Formula	Symmetry	System	Method	Cell volume per atom [Å³ per atom]	measured
Pt	R-3m	-	SOGGA	15	Pt (Fm-3m): volume 15.09 Å³/atom (diffraction)
InGa₂Al₃P₆	P4̄m2, tetragonal	pressure: 1 GPa	PET-OMAD-S (machine-learned potential)	21	-
rutile-type silicon(IV) oxide	-	-1% axial strain in the [100] direction	mBEEF	8	unstrained SiO2 (P42/mnm): volume 7.77 Å³/atom (300 K, diffraction)
KMg₄SbBi₂	P4/mmm, tetragonal	-	PBEsol+D3(BJ)	29	-